Calculated properties

| crystal | space group | case | method | remark | result | experiment |
|---|---|---|---|---|---|---|
| rhombohedral Rb3CaCe3S8 | R-3m, rhombohedral | - | r2SCAN+rVV10 | - | band centre from the Fermi level (filled shells, S 3p) -2.26 eV | - |
| rhombohedral perovskite LaAlO3 | - | Hf(Al)-Hf(Al) complex | hybrid DFT (HSE06) | the host may rearrange around Hf_Al–Hf_Al(0) | binding energy (positive if they attract) (Hf_Al(+1) + Hf_Al(+1) + 2 e⁻ → Hf_Al–Hf_Al(0)) 0.89 eV | - |
| amorphous TiN0.52O1.22 on top of Si | - | - | DFT (r2SCAN) | a learned potential made the glass; this method failed its lab check | insulator density 3.604 g/cm³; insulator's optical permittivity 6.176 | - |
| Lu3BC3 | Cmcm | - | r2SCAN + SOC | The undoped crystal's own electrons and holes change the coefficient by 10 μV/K or more up to 10²¹ per cm³ at 300 K, up to 10²¹ at 600 K and up to 10²¹ at 900 K, and the second set's often at heavier doping and lower temperature too. Those values, of which some even have their sign reversed, hang on the overlap, and on giving electrons and holes the same relaxation time. r2SCAN can close a real gap | undoped Seebeck coefficient (b, 300 K) 8 μV/K | - |
| orthorhombic Li2ZnNpF8 | Cmmm, orthorhombic | - | DFT (r2SCAN) | - | theoretical band gap 1.91 eV | - |
| delafossite AgCrO2 | R-3m, rhombohedral | - | r2SCAN+U | - | hole mass 4.2 m_e; effective density of valence states at 300 K 1.4e+21 per cm³ | - |
| tetragonal V2CuAu | P4mm, tetragonal | - | DFT (r2SCAN) | - | quadrupole coupling size (Au) 187 MHz; highest NQR line (Au) 93.5 MHz | - |
| tetragonal Rh2UO6 | P4_2/mnm, tetragonal | - | HSE06 + SOC | The electrons are so heavy that they may hop rather than move in bands, which the calculation assumes | undoped Seebeck coefficient with scattering by density of states (900 K) 1027 μV/K | - |
| monoclinic K2Tl2S3 | C2/m, monoclinic | - | r2SCAN+rVV10 shifted to the HSE06 gap | - | direct absorption at 589 nm 57 per μm | - |
| 4H-SiC | - | As(Si), 2a (0, 0, 0) | r2SCAN with HSE06 band edges | further charges may be stable | transition level above valence band (+1/0) 3.09 eV | SiC (4H, P63mc): defect level below the conduction band = 127 meV (for As, donor, cubic site) |
| hexagonal Zr2CoAl3 | P6_3/mmc, hexagonal | - | r2SCAN + SOC | - | orbital moments (spins along a, Zr) -0.013 μB | - |
| Ti2Pt2InSb | I-42d | electrons | HSE06 + SOC | - | Seebeck coefficient at 900 K (doping 1e+18 per cm³) -646 μV/K; Seebeck coefficient at 900 K (doping 1e+19 per cm³) -573 μV/K; Seebeck coefficient at 900 K (doping 1e+20 per cm³) -377 μV/K; Seebeck coefficient at 900 K (doping 1e+21 per cm³) -188 μV/K | - |
| amorphous TiN0.36O1.45 on top of 1L-MoSe2 | - | - | r2SCAN with hybrid band edges | a learned potential made the glass; this method failed its lab check | electron barrier 0.023 eV | - |
| monoclinic Mg2Pd2Au | C2/m, monoclinic | - | DFT (r2SCAN) | - | field gradient Vzz (Au) 15.7 ×10²¹ V/m²; field gradient's asymmetry (Au) 0.69; quadrupole coupling size (Au) 208 MHz; highest NQR line (Au) 112 MHz | - |
| trigonal Ta3Fe8Ga | P3m1, trigonal | - | r2SCAN + SOC | - | orbital moments (spins along c, Ga) -0.002 μB; orbital moments (spins along a, Ga) -0.005 μB | - |
| Cs3NpSb2Te6 | C2/m | - | r2SCAN+rVV10 | - | energy above hull 21 meV/atom | - |
| monoclinic CoFeTe4 | P2_1/c, monoclinic | - | DFT (r2SCAN) | - | sizes of spin moments (with spin-orbit coupling, Co) 1.10 μB; sizes of spin moments (with spin-orbit coupling, Fe) 2.33 μB; net spin moment (with spin-orbit coupling) 2.99 μB per formula unit | - |
| MgAl4S7 | Pmn21 | - | DFT (r2SCAN) | - | largest Pockels coefficient 0.61 pm/V; largest n3r 4.98 pm/V; largest n3r over the permittivity along the field 0.73 pm/V | - |
| tetragonal LaIrAuGe2 | P4/nmm, tetragonal | - | DFT (r2SCAN) | - | field gradient Vzz (Ir) 1.57 ×10²¹ V/m²; field gradient's asymmetry (Ir) 0.00 | - |
| triclinic Ac2AuIrO8 | P-1, triclinic | - | DFT (r2SCAN) | - | field gradient Vzz (Au) -21.0 ×10²¹ V/m²; field gradient's asymmetry (Au) 0.96; quadrupole coupling size (Au) 278 MHz; highest NQR line (Au) 159 MHz | - |
| triclinic Na4IrO5 | P-1, triclinic | - | DFT (r2SCAN) | - | field gradient Vzz (Ir) -19.0 ×10²¹ V/m²; field gradient's asymmetry (Ir) 0.36; quadrupole coupling size (Ir) 375 MHz; highest NQR line (Ir) 191 MHz | - |
| tetragonal Ti2CoIr2AuAl2 | P-4m2, tetragonal | - | DFT (r2SCAN) | - | field gradient Vzz (Au) 4.77 ×10²¹ V/m²; field gradient's asymmetry (Au) 0.00; quadrupole coupling size (Au) 63.1 MHz; highest NQR line (Au) 31.6 MHz | - |
| Ba2TeSe5 | Cm | - | r2SCAN+rVV10 | - | rms displacement at 298 K (Ba, a) 0.120 Å; rms displacement at 298 K (Ba, b) 0.138 Å; rms displacement at 298 K (Ba, c) 0.133 Å; rms displacement at 298 K (Te, a) 0.133 Å; rms displacement at 298 K (Te, b) 0.112 Å; rms displacement at 298 K (Te, c) 0.120 Å | - |
| tetragonal LaAuAsO | P4/nmm, tetragonal | 197Au Mössbauer spectrum | DFT (r2SCAN) | - | quadrupole splitting (Au) 0.24 mm/s; field gradient Vzz (Au) 2.25 ×10²¹ V/m²; field gradient's asymmetry (Au) 0.00 | - |
| hexagonal CaAuP | P6_3/mmc, hexagonal | holes | HSE06 + SOC | - | Seebeck coefficient at 300 K (doping 1e+18 per cm³) -86 μV/K; Seebeck coefficient at 300 K (doping 1e+19 per cm³) -44 μV/K; Seebeck coefficient at 300 K (doping 1e+20 per cm³) 55 μV/K | - |
| monoclinic Cs4AgAuAs2 | C2/m, monoclinic | 197Au Mössbauer spectrum | r2SCAN+rVV10 | - | quadrupole splitting (Au) -5.58 mm/s; field gradient Vzz (Au) -52.6 ×10²¹ V/m²; field gradient's asymmetry (Au) 0.01 | - |
| trigonal BaMg2CrH8 | P-3m1, trigonal | - | r2SCAN shifted to the HSE06 gap | - | direct absorption at 589 nm 11 per μm | - |
| tetragonal GaAlSb2 | P-4m2, tetragonal | Sb(Ga) | r2SCAN+rVV10 with HSE06 band edges | - | transition level above valence band (+2/+1) 0.24 eV; transition level below conduction band (+2/+1) 0.86 eV | - |
| triclinic MgAl2TeSe3 | P1, triclinic | - | r2SCAN+rVV10 | - | rms displacement along one axis at 298 K (Mg) 0.124 Å; rms displacement along one axis at 298 K (Al) 0.108 Å; rms displacement along one axis at 298 K (Te) 0.110 Å; rms displacement along one axis at 298 K (Se) 0.110 Å | - |
| monoclinic FeAs3O9 | Cc, monoclinic | - | r2SCAN+U | - | rms displacement at 298 K (Fe, a) 0.080 Å; rms displacement at 298 K (Fe, b) 0.085 Å; rms displacement at 298 K (Fe, c) 0.081 Å; rms displacement at 298 K (As, a) 0.078 Å; rms displacement at 298 K (As, b) 0.079 Å; rms displacement at 298 K (As, c) 0.080 Å | - |
| chalcopyrite CuInTe2 | - | at the r2SCAN+rVV10 geometry | G₀W₀@PBE | - | theoretical band gap 0.79 eV | band gap = 1.0 eV |
| NbO(100) [Pm-3m] contact to BiS2(10-1) [C2/m] | - | - | r2SCAN+rVV10 with HSE06 band edges | this method failed a lab check: a barrier's change between two metals on one substrate | electron barrier 0.11 eV; hole barrier 1.12 eV | - |